PaIr3 [Pm-3m]
functional: PBEsol
remark: without LO-TO splitting
top optical phonon: 173 cm-1

HfO2 [Pca21], +0.8% uniaxial strain along [100]
functional: PET-OMat-S (machine-learned potential)
remark: without LO-TO splitting
top optical phonon: 719 cm-1
experimental value: unstrained HfO2 (P21/c): highest zone-centre phonon 773 cm⁻¹ (Raman scattering)

LaY [P-6m2], at 2 GPa
functional: LDA
remark: without LO-TO splitting
top optical phonon: 114 cm-1

As₂CaCd₂ [P3̄m1, #164]
functional: PBEsol+D3(BJ)
remark: without LO-TO splitting
top optical phonon: 200 cm-1

thallium iodide, sheet
functional: r²SCAN+rVV10
remark: without LO-TO splitting
top optical phonon: 89 cm-1

Nb₂ReTi [P2/m, #10]
functional: PBEsol
remark: without LO-TO splitting
top optical phonon: 257 cm-1

HgS₂SeZn₂ [Cm, #8]
functional: Stillinger-Weber (force field)
remark: without LO-TO splitting
top optical phonon: 445 cm-1

rock-salt lanthanum monotelluride
functional: SevenNet-l3i5 (machine-learned potential)
remark: without LO-TO splitting
top optical phonon: 117 cm-1

InScN2 [P4/mmm]
functional: SevenNet-l3i5 (machine-learned potential)
remark: without LO-TO splitting
top optical phonon: 472 cm-1

AlGaInN₃ [Cm, #8]
functional: PBE
remark: without LO-TO splitting
top optical phonon: 714 cm-1

Cd₃Y [Fm3̄m, #225], at 2 GPa
functional: optB88-vdW
remark: without LO-TO splitting
top optical phonon: 155 cm-1

Ge₃Ti₂V₃ [P6₃/mcm, #193]
functional: PET-OMat-S (machine-learned potential)
remark: without LO-TO splitting
top optical phonon: 411 cm-1